{"formula": "Ca2CrO3I", "sg": "P4/nmm", "xc": "r²SCAN+rVV10", "elastic modulus C33 [GPa]": 51.52, "elastic modulus C44 [GPa]": 19.58, "largest atomic spin magnetic moment [Bohr magnetons]": 2.414, "atomic orbital magnetic moment (most magnetic element) [Bohr magnetons]": -0.021, "νH": 0.233}
{"formula": "ordered Al0.5Ga0.5N", "sg": "P3m1", "xc": "PET-OMAD-S+D3(BJ) (machine-learned potential)", "heat of formation [eV/atom]": -0.89}
{"formula": "C3H6N10O3", "sg": "P1", "xc": "r²SCAN+rVV10", "mh* (harmonic average over directions) [m_e]": 1.859}
{"formula": "MoNiCu5", "sg": "Cm", "case": "on the lattice of CoNiCu5", "xc": "PBEsol", "electronic density of states near the Fermi level (within about 0.2 eV) [states/eV per atom]": 0.683}
{"formula": "HfPd8", "sg": "I4/mmm", "xc": "r²SCAN-L", "electronic density of states near the Fermi level (within about 0.2 eV) [states/eV per atom]": 0.909}
{"formula": "Ti2NbSnS8", "sg": "P2/m", "case": "on the lattice of Hf2NbSnS8", "xc": "HSE06+D3(BJ)", "calculated E_gap [eV]": 0.00}
{"formula": "vacancy-ordered double perovskite Rb2SeBr6", "sg": "Fm-3m", "case": "at 8 GPa", "xc": "HSE06", "me* [m_e]": 0.23}
{"formula": "ordered Hg0.5Zn0.5S0.5Se0.5", "sg": "P6_3mc", "xc": "Hartree-Fock", "median optical transition energy [eV]": 12.92}
{"formula": "SrPbZn2Cl8", "sg": "I-4", "xc": "TASK", "remark": "doubtful", "me* [m_e]": 1.11}
{"formula": "Bi4As2O3", "sg": "P-3m1", "xc": "HSE06+D3", "calculated E_gap [eV]": 0.31}
{"formula": "Mo2Co3Ag2", "sg": "R3m", "xc": "MACE-MPA-0 (machine-learned potential)", "atomic volume [Å3/atom]": 14.4}
{"formula": "PbCa3O4", "sg": "Pm-3m", "xc": "PBEsol+D3", "atomic volume [Å3/atom]": 14.6}
{"formula": "Pd3Cu2", "sg": "R-3m", "case": "on the lattice of Ni3Cu2", "xc": "PBEsol", "electronic density of states near the Fermi level (within about 0.2 eV) [states/eV per atom]": 0.725}
{"formula": "Pb3CdSSe3", "sg": "P4mm", "case": "-1% biaxial strain in the (001) plane", "xc": "r2SCAN", "atomic volume [Å3/atom]": 26.9}
{"formula": "C6H16O14", "sg": "P-1", "case": "at 0.5 GPa", "xc": "rVV10", "mh* (harmonic average over directions) [m_e]": 1.868}
{"formula": "NbPt3", "sg": "I4/mmm", "case": "+2.4% biaxial strain in the (001) plane, other dimensions held", "xc": "CHGNet 0.3.0 (machine-learned potential)", "strain energy [meV atom⁻¹]": 24.80, "mean in-plane normal stress in the tension-positive convention [GPa]": 9.920}
{"formula": "Mo3MnSe8", "sg": "R-3m", "case": "on the lattice of Cr3MnSe8", "xc": "rev-vdW-DF2", "magnetic moment [μ_B/atom]": 0.19}
{"formula": "Mg2SnBeSe4", "sg": "C2/m", "xc": "PET-OMat-S+D3(BJ) (machine-learned potential)", "bulk modulus B0 [GPa]": 64}
{"formula": "La2YBiO4Te2", "sg": "Amm2", "case": "-3% uniaxial strain along [010]", "xc": "HSE06", "calculated Eg (direct) [eV]": 1.963}
{"formula": "PdAgSn6", "sg": "R-3", "xc": "HSE06", "electronic density of states near the Fermi level (within about 0.2 eV) [states/eV per atom]": 0.382}
{"formula": "CaTiH6", "sg": "R-3m", "xc": "r²SCAN+D3(BJ)", "heat of formation [eV/atom]": -0.11}
{"formula": "ordered BaCuP0.5As0.5", "sg": "P-6m2", "case": "+1.5% biaxial strain in the (10-10) plane", "xc": "HSE06", "calculated E_gap [eV]": 0.00}
{"formula": "AuS2TaO7", "sg": "Cmcm", "xc": "MACE-MPA-0+D3(BJ) (machine-learned potential)", "atomic volume [Å3/atom]": 14.6}
{"formula": "CdSe", "sg": "P6_3/mmc", "case": "started as NiAs type", "xc": "MACE-MPA-0 (machine-learned potential)", "remark": "doubtful: it includes the strain energy of another functional's geometry", "heat of formation [eV/atom]": -0.45, "observed": "CdSe (P63mc): formation enthalpy = -140 kJ/mol, or -0.75 eV/atom (298 K, thermochemical tables)"}